First-principles data

We ran LDA (VWN)+U on an atomically thin sheet of CdCl2-type cobalt chloride (3 monolayers) and found that its computed E_gap is 2.7 eV. In the lab, CoCl2 (R-3m) shows a band gap of 3.9 eV (film, 1 layer, scanning tunnelling spectroscopy at low temperature).
We ran r2SCAN on the (11-20) ordered ZnSe₀.₅Te₀.₅ surface (P3m1) (6.3 Å thick) and found that its computed E_gap is 2.6 eV. Experimentally, bulk ZnSe0.5Te0.5 (alloy, F-43m) has a band gap of 2.12 eV.